DFT results

| crystal | space group | case | theory | remark | calculated lowest direct bandgap [eV] | experiment |
|---|---|---|---|---|---|---|
| beta-SnTe | - | (001) surface, 15.7 Å thick film | WC | - | 0.288 | bulk SnTe (rock-salt, Fm-3m): band gap 0.3 eV (0 K, direct) |
| Zn3S2Se | No. 156 | - | PBE0@PBE | - | 3.451 | - |
| CdSb-type ZnSb | - | (010) surface, 7.7 Å thick film | WC | - | 0.984 | - |
| ordered In0.4Ga0.2Al0.4Sb | No. 44 | - | PBE | doubtful: the gap is so narrow that the bands may be crossed or inverted | 0.086 | - |
| Cs2O | No. 166 | (11-20) surface, 4.3 Å thick film | PBE | - | 0.760 | bulk Cs2O (R-3m): smallest direct gap 2.2 eV (powder, 4.2 K, optical absorption) |
| hexagonal GeO2 | - | (0001) surface, 5.8 Å thick film | HSE06@PBE | - | 3.793 | bulk GeO2 (hexagonal, quartz type, P3121): band gap 6.6 eV |
| CsCNO | No. 62 | (100) surface, 3.9 Å thick film | PBEsol | - | 4.558 | - |
| GeSb2S2Te2 | No. 160 | - | HSEsol | - | 0.387 | - |